When pyrite-type OsSe2 is calculated with LDA, the cell length a is 5.904 angstrom. In the lab, it shows a = 5.946 Å (experimental value quoted from Stassen and Heyding 1968).

We ran r2SCAN+U on Fe2Se3O9 [P6_3/m, hexagonal] and found that its cell length a is 7.942 angstrom and its unit-cell parameter c is 7.371 angstrom. When Fe2Se3O9 (P63/m) is measured, a = 7.872, c = 7.326 Å (single crystal, single-crystal X-ray diffraction).

We ran optB86b-vdW on InYBa2Te5 [Cmc2_1, orthorhombic] and found that its cell length a is 4.541 angstrom, its b-axis lattice constant is 20.144 angstrom and its unit-cell parameter c is 14.095 angstrom. Experimentally, it has a = 4.514, b = 20.087, c = 14.093 Å (153 K, X-ray diffraction, on the paper's own axes).

We ran PBE on rock-salt HfN and found that its cell length a is 4.548 angstrom. In experiments on HfN (Fm-3m), a = 4.53 Å (cF8, powder, made by milling Hf in nitrogen).

We ran revPBE on C1b SnPtMn and found that its cell length a is 6.262 angstrom. Measurements on it find a = 6.25 Å (cubic half-Heusler, 300 K, powder XRD).

We ran revPBE on NaSb [P2_1/c, monoclinic] and found that its cell length a is 6.910 angstrom, its b-axis lattice constant is 6.508 angstrom, its unit-cell parameter c is 12.759 angstrom and its β is 117.32 deg. Experimentally, NaSb (P21/c) has a = 6.8, b = 6.34, c = 12.48 Å (experimental cell quoted from Crystal Structures 1, on the paper's own axes).

When CeMoO4Cl [Pc] is calculated with RPBE, the cell length a is 9.880 angstrom, the b-axis lattice constant is 6.036 angstrom, the unit-cell parameter c is 7.994 angstrom and the β is 90.15 deg.

We ran PBE on delafossite InCuO2 and found that its cell length a is 3.359 angstrom and its unit-cell parameter c is 17.469 angstrom. Experiment gives InCuO2 (R-3m) a = 3.29, c = 17.39 Å (3-layer polytype, powder).

When RhSb3 [Im-3, cubic] is calculated with LAK, the cell length a is 9.498 angstrom. Experimentally, it has a = 9.232 Å (CoAs3 type).

We ran PBE0 on antifluorite Rb2S and found that its cell length a is 7.777 angstrom. In the lab, it shows a = 7.65 Å (antifluorite).

When trigonal SrGe2 is calculated with PBEsol, the cell length a is 4.111 angstrom and the unit-cell parameter c is 5.061 angstrom. Experiment gives it a = 4.104, c = 5.165 Å (diffraction).

When antifluorite K2Se is calculated with revTPSS, the cell length a is 7.730 angstrom. Experiment gives it a = 7.692 Å (antifluorite).